Computed values

crystal, symmetry, case, method, remark, calculated Eg^dir [eV], observed
SrCaI4, #10, -, PBEsol+D3, -, 3.599, -
CaCuSb(11-20) surface, #194, t_film = 8.8 Å, HSE06 hybrid DFT, -, 1.490, -
CdZn2S2Se(11-20) surface, #160, t_film = 7.9 Å, MVS, -, 3.018, -
Sc2S3, #167, -, r2SCAN meta-GGA, -, 2.074, Sc2S3 (Fddd): band gap 2.8 eV
cubic Ca2Sn, Fm-3m, -, DFT (PBEsol), -, 0.656, "Ca2Sn (Pnma): band gap 0.9 eV (298 K, from conductivity slope or optical absorption edge, not stated which)"
RbAu2PSe4(010) surface, #23, t_film = 4.0 Å, HISS, -, 3.431, -
In4GaP2As3(100) surface, #5, t_film = 18.7 Å, HSE06 hybrid DFT, -, 1.488, -
Cs2PoAt6(111) surface, #225, t_film = 13.8 Å, DFT (PBEsol), -, 0.832, -
Mg2Pb2SnS5(11-20) surface, #160, t_film = 7.9 Å, HSE06 hybrid DFT, "doubtful: the cells may differ in a second way, such as a distortion that only some of them made, so their differences needn't come from the stated change", 2.510, -
NiSiSe, Pca21, "(010) surface, 11.4 Å film", HISS, -, 1.062, -
SrBe2N2(101) surface, #140, t_film = 8.9 Å, HSE06 hybrid DFT, -, 2.819, -
Ga3AlSeTe5, #8, -, HSE06 hybrid DFT, -, 1.329, -
Rb3BAs2(110) surface, #15, t_film = 6.5 Å, HISS, -, 1.799, -
LiBaBi, #194, -, PBEsol+D3(BJ), -, 0.577, -
Cu2SnS3, #44, -, HSE06 hybrid DFT, doubtful, 0.483, -
MgAg2SiS4, I-42m, -, r2SCAN+D3(BJ), -, 2.124, -
HfZrSn2S8, -, "(100)-oriented film, thickness ~12 Å, Se replacing the outermost S atoms", HISS, -, 1.477, -
Cd3S2Se, #43, -, HSE06 hybrid DFT, -, 1.847, -
Hf2PtSi2(100) surface, #127, t_film = 6.3 Å, DFT (PBEsol), -, 0.351, -
Sr2CdO3, P-3m1, "(10-10) surface, 15.4 Å film", r2SCAN+rVV10, "doubtful: the cells may differ in a second way, such as a distortion that only some of them made, so their differences needn't come from the stated change", 1.699, -
RbLiO(100) surface, #62, t_film = 9.7 Å, WC, doubtful, 1.873, -
CuP2BiSe6, #148, "2D slab, 1L nanosheet", r2SCAN+D3(BJ), -, 1.780, "bulk CuP2BiSe6 (P-31c): band gap 1.2 eV (powder, 295 K, diffuse reflectance)"
In3GaAl2N6, #5, -, DFT (PBEsol), -, 1.038, -
WMoS2Te2, #6, "2D slab, 2L", DFT-LDA, -, 1.101, -